| Formula | Space group | System | Method | Volume [A^3/atom] | measured |
|---|---|---|---|---|---|
| Ta2NbSbO10 | Pm | +2% uniaxial strain along [100] | PET-OMAD-S (machine-learned potential) | 14.0 | - |
| Ru5Ni | P-3m1 | - | PBE | 13.4 | - |
| ordered Sn0.5Ge0.5O2 | Cmmm | +2% biaxial strain in the (001) plane | PET-OMat-S (machine-learned potential) | 11.5 | - |
| Y2In2AlN5 | R-3m | +1% biaxial strain in the (0001) plane | PBEsol | 12.6 | - |
| ordered Sn0.25Ge0.75 | P-4m2 | - | PBEsol+SOC | 25.9 | - |
| Fe3CoPd3 | Cm | - | PET-OMat-S (machine-learned potential) | 13.4 | - |
| Hf2RuN3 | I4/mmm | - | PBE | 11.3 | - |
| Mn2HfTiO6 | R3 | - | SevenNet-l3i5 (machine-learned potential) | 11.8 | - |
| GaS | P-6m2 | - | LDA | 20.7 | GaS (P63/mmc): volume = 21.57 Å³/atom (diffraction) |
| Ba3VO5 | I4/mcm | - | r2SCAN | 17.4 | - |
| CuScW2O8 | P2 | - | PBEsol | 11.3 | - |
| Hg4SSe2Te | P3m1 | - | PBE | 31.6 | - |